Computed values

Ga3AlN3P (space group R3m, No. 160)
functional: DFT (r2SCAN)
volume: 13.2 Å³ per atom

yttrium ruthenium boride (YRu12B6) (space group R-3m, No. 166)
functional: hybrid DFT (HSE06)
lowest optical phonon at the zone centre (negative if imaginary): 84.28 cm⁻¹

potassium cadmium fluoride (KCd2F5) (space group Immm, No. 71)
functional: DFT (r2SCAN)
electron effective mass: 0.49 electron masses

demicheleite-(Br) (BiSBr) (space group Pnma), +3.6% biaxial strain in the (010) plane
functional: r²SCAN+D3(BJ)
volume: 29.1 Å³ per atom
measured: unstrained BiSBr (Pnma): volume = 26.00 Å³/atom (diffraction)